Computed values

Hf2FeCu in P4/mmm
functional: r²SCAN
compression modulus: 158 GPa

WTeO6 in R-3
functional: HLE17
absorption edge at α = 10 μm⁻¹: 2.604 eV
589 nm reflectivity: 23.29 %
refractive index at a wavelength of 589 nm: 2.865
imaginary part of the refractive index at 589 nm: 0.001
refractive index at a wavelength of 193 nm: 1.018
imaginary part of the refractive index at 193 nm: 0.744

Sc2InP in R-3m
functional: TPSS
theoretical band-gap energy: 0.00 eV

CsNaInBi in R3m
functional: PET-OMat-S (machine-learned potential)
isotropic shear modulus μ (Hill approximation): 4.84 GPa
Hill Young's modulus EH: 12.63 GPa
elastic stiffness constant C11: 20.04 GPa
elastic stiffness constant C12: 12.04 GPa
elastic stiffness constant C13: 4.30 GPa
elastic stiffness constant C33: 17.18 GPa

antiferrodistortive SrTiO3, under biaxial strain of -1% in the (001) plane
functional: MACE-MPA-0 (machine-learned potential)
cell volume per atom: 12.1 A^3/atom
measured: unstrained SrTiO3 (I4/mcm): volume 11.84 Å³/atom (diffraction)

KSnAs in P6_3mc, under biaxial strain of +1% in the (10-10) plane
functional: PBEsol
conduction-band effective mass: 0.10 mₑ

MoS2 in P-6m2
functional: DD-RSH-CAM
theoretical minimum direct energy gap: 2.365 eV

In3AlSb4 in P4/mmm
functional: MS2
remark: doubtful
electronic density of states near the Fermi level (within about 0.2 eV): 0.530 states/eV per atom